IrRhZnGa(110) slab in #216, 8.5 Å thick | HSE12 | calculated band gap E$_{g}$: 0.0 eV
SrCaPd$_{2}$CuGe$_{3}$ in #1 | optB86b-vdW | calculated band gap E$_{g}$: 0.0 eV
AlB2-type yttrium diboride(10$\bar{1}$1) slab in #191, 20.5 Å thick | r²SCAN+D3(BJ) | calculated band gap E$_{g}$: 0.0 eV; vs observed: bulk YB2 (P6/mmm): band gap 0 eV (metallic, no gap)
rubidium hexafluorobromate(V) in #166, (11$\bar{2}$0) slab, 3.9 Å thick | HSE06 | calculated band gap E$_{g}$: 5.2 eV
PdNiAu6 in I4/mmm | HSE06 | calculated band gap E$_{g}$: 0.0 eV
CsAuC2 in P4/mmm, (110) surface, 6.7 Å film | HSE06 | calculated band gap E$_{g}$: 3.0 eV
Ti$_{8}$Ta(110) slab in #139, 6.1 Å thick | HSEsol | calculated band gap E$_{g}$: 0.0 eV
TiMnRhCo(110) slab in #216, 4.2 Å thick | PBEsol+DMFT | calculated band gap E$_{g}$: 0.0 eV
W$_{2}$MoSiC$_{4}$ in #156 | r²SCAN+SOC | calculated band gap E$_{g}$: 0.0 eV
4H-SiC in P63mc, (10-10) surface, 8.0 Å film, hydrogen-capped | LDA | calculated band gap E$_{g}$: 2.8 eV; vs observed: bulk SiC (4H, P63mc): band gap 3.3 eV (approximate)
platinum ditelluride in #62 | r2SCAN | calculated band gap E$_{g}$: 0.0 eV; vs observed: PtTe2 (1T monolayer, P-3m1): band gap 0.51 eV (monolayer, film, scanning tunneling spectroscopy)
ordered Hg$_{0.4}$Zn$_{0.6}$Se(100) slab in #44, 8.2 Å thick | SCAN+rVV10 | calculated band gap E$_{g}$: 1.4 eV
WRu3Al2, (110) film, about 8 Å thick ({110} on the underlying cubic axes), with Ni for the outermost Al | HSE06 | calculated band gap E$_{g}$: 0.0 eV
Ba$_{2}$CaTeO$_{6}$(110) slab in #225, 5.9 Å thick | HSE06 | calculated band gap E$_{g}$: 3.5 eV
Fe$_{5}$Pt$_{4}$Pd in #123 | HSE03 | calculated band gap E$_{g}$: 0.0 eV
Ag$_{5}$Cu$_{4}$ in #69 | optPBE-vdW | calculated band gap E$_{g}$: 0.0 eV